First-principles data

BaPtP6 [C2/m]
functional: PET-OMat-S (machine-learned potential)
bulk modulus: 45 GPa

HgCd7S6Se2 [P3m1]
functional: Stillinger-Weber (force field)
bulk modulus: 60 GPa

antifluorite magnesium germanide [Fm-3m]
functional: r²SCAN
bulk modulus: 57 GPa
experimental value: bulk modulus = 54.6 GPa (single crystal, from measured single-crystal elastic constants)

WRu2Al8 [C2/m]
functional: PET-MAD-S 1.6 (machine-learned potential)
bulk modulus: 144 GPa